LDA+U run on Li2NiMn3O8 [R-3m] (remark: not the ground state) finished: maximum site-projected spin moment = 3.077 μB; vs measured: LiNi0.5Mn1.5O4 (cation-ordered cubic spinel, P4332): ordered moment 2.8 μB (for Mn, 5 K, neutron powder diffraction)